We ran vdW-DF-cx on C15 LuFe2 in Fd-3m and found that its m$_{spin}$(Lu) is 0.22 Bohr magnetons and its m$_{spin}$(Fe) is 1.67 Bohr magnetons. Experimentally, it has an ordered moment of 1.7 μB (C15 cubic Laves, for Fe, neutron diffraction). We ran SCAN on Lu in P63/mmc and found that its m$_{spin}$(Lu) is 0.20 Bohr magnetons. We ran AM05 on rhombohedral LuCo$_{3}$ in R$\bar{3}$m and found that its m$_{spin}$(Lu) is 0.14 Bohr magnetons and its m$_{spin}$(Co) is 1.46 Bohr magnetons.